Calculated properties

formula & symmetry & functional & result & measured \\
\hline
tetragonal Cs2CuAuBr6 & I4/mmm & HSE06 & calculated least direct gap 0.92 eV & - \\
cubic Ar2YInF6 & Fm-3m & HSE06 & calculated least direct gap 8.05 eV; density 4.10 g/cm³; energy above competing phases 97 meV/atom & - \\
CdI2-type manganese iodide & - & r2SCAN+U+rVV10 & calculated least direct gap 3.06 eV & MnI2 (P-3m1): band gap = 4.4 eV (film, 1 layer, scanning tunnelling microscopy and spectroscopy) \\
AlCrO3 & R-3 & HSE06 & calculated least direct gap 5.37 eV & - \\